Computed values

tetragonal ordered ZnS0.5Se0.5 [P-4m2] | HSE06 | computed minimum direct energy gap: 2.678 eV
beta-GaS [P6_3/mmc], uniaxial strain ∥ [0001]: +2.25%, transverse dimensions constant | r2SCAN+D3(BJ) | computed minimum direct energy gap: 2.357 eV; vs lab value: unstrained GaS (P63/mmc): smallest direct gap = 2.92 eV (modulated reflectance at room temperature)
antifluorite Mg2C | B3LYP | computed minimum direct energy gap: 2.877 eV
trigonal SiS2 [P3_221] | r2SCAN+D4 | computed minimum direct energy gap: 2.995 eV
rhombohedral AuInS2 [R-3m] | WC | computed minimum direct energy gap: 0.990 eV
BaSeBr [Immm], -3% uniaxial strain along [010] | HSE06 | computed minimum direct energy gap: 2.741 eV
Pb2P2Te5 [P-3m1] | sX-LDA | computed minimum direct energy gap: 0.438 eV
SrRh2P2 [P3221] | PBEsol+U (remark: doubtful: the gap is so narrow that the bands may be crossed or inverted) | computed minimum direct energy gap: 0.327 eV